Ca6SeS5 in P-62m | GGA-PBEsol | Debye characteristic temperature from elastic data 418.8 K
Tl2MgSe4 in P-42m | GGA-PBEsol | compression modulus 29 GPa
Al2NaKSi2 in P4mm | GGA-PBEsol | Hill shear modulus 17.83 GPa | Young's modulus (Voigt–Reuss–Hill average) 44.40 GPa | elastic constant C11 72.12 GPa | elastic constant C12 33.45 GPa | elastic constant C13 15.53 GPa | elastic constant C33 27.69 GPa
ZnSb2Te in R3m | SevenNet-0+D3(BJ) (machine-learned potential) | formation energy per atom -0.08 eV atom⁻¹
K2TeBr6 in I4/m, at the lattice parameters of Rb2TeBr6 | evGW@r²SCAN | computed band gap 4.34 eV [experiment: unstrained K2TeBr6 (P21/c): optical gap = 2.17 eV (optical)]
WCaRaBaO6 in F-43m | PBEsol+D3(BJ) | electron effective mass 0.75 m0
TiSi3C4 in P3m1 | r²SCAN (remark: without LO-TO splitting) | maximum zone-center phonon frequency (no LO-TO splitting) 874 cm-1
GaScAl in P6_3/mmc | GGA-PBEsol | softest optical mode frequency at q = 0 (negative if unstable) 61.78 cm-1
CsLaO2 in R-3m | SG4 | electron effective mass 0.52 m0
CdMg2O3 in C2/c | r²SCAN+D4 | computed minimum vertical band gap 2.442 eV
PtLu2O2 in I4/mmm | GGA-PBEsol | average volume per atom 15.8 Å^3/atom
PbBiVO5 in P-1, -1.5% uniaxial strain along [001] | GGA-PBEsol | static εr 23.0
Fe2P2O7 in C2/m | GGA-PBEsol | average volume per atom 10.9 Å^3/atom [experiment: Fe2P2O7 (P21/c): volume = 11.11 Å³/atom (298 K, diffraction)]
BiGeTe2 in R-3m | vdW-DF | formation energy per atom -0.03 eV atom⁻¹
HfCuZn in Immm | GGA-PBEsol | softest optical mode frequency at q = 0 (negative if unstable) 43.05 cm-1 | dimensionless electron–phonon coupling λel-ph 0.591 | average distance an electron travels between collisions at 300 K 3.761 nm
TaNb2Ga in P4/mmm | GGA-PBEsol | direction-averaged ρλ 15.84 10⁻¹⁶ Ω m² | basal-plane resistivity scaling figure of merit (ρ0λ) 17.80 10⁻¹⁶ Ω m² | ρλ along the c-axis 12.98 10⁻¹⁶ Ω m² | Poisson's ratio (Voigt–Reuss–Hill average) 0.303 | polycrystalline longitudinal sound velocity 5.262 km/s | transverse wave speed cT in a polycrystalline solid 2.796 km/s
Ca4PCl5 in C2/m | HSE | computed band gap 2.84 eV
InCu2Eu2 in Immm | GGA-PBEsol | mean density of states in a window of roughly ±0.2 eV centred on EF 1.347 states/eV per atom | spin polarization near the Fermi level 56.79 % | Hill shear modulus 25.10 GPa | Young's modulus (Voigt–Reuss–Hill average) 65.47 GPa | largest atomic spin magnetic moment 6.763 Bohr magnetons | Poisson's ratio (Voigt–Reuss–Hill average) 0.304
AlP in P4_2/mnm, ε_biax = +3% in the (100) plane, all other strains zero | RS-DDH | computed minimum vertical band gap 2.456 eV [experiment: unstrained AlP (F-43m): smallest direct gap = 3.6 eV (298 K, at zone centre)]
ZrHf2B6 in P6/mmm | GGA-PBEsol | mean density of states in a window of roughly ±0.2 eV centred on EF 0.096 states/eV per atom | Hill shear modulus 251.2 GPa | Young's modulus (Voigt–Reuss–Hill average) 568.9 GPa | elastic constant C11 610.5 GPa | elastic constant C12 63.47 GPa | elastic constant C13 129.9 GPa
ordered Hf0.5Zr0.5Mo2 in F-43m | mBEEF | mean density of states in a window of roughly ±0.2 eV centred on EF 0.524 states/eV per atom
CrTiZr2Hf4N4 in Imm2 | PET-OMat-S (machine-learned potential) (remark: doubtful: the cell and its end members may not have kept one structure) | alloy formation enthalpy from the Amm2 parent compounds Hf2ZrTiN2 and Hf2ZrCrN2 7.986 meV/atom
NiIr in P4/mmm | optB86b-vdW | basal-plane resistivity scaling figure of merit (ρ0λ) 4.744 10⁻¹⁶ Ω m² | ρλ along the c-axis 5.272 10⁻¹⁶ Ω m²
In3PAsSb in P3m1 | HSE | computed band gap 0.00 eV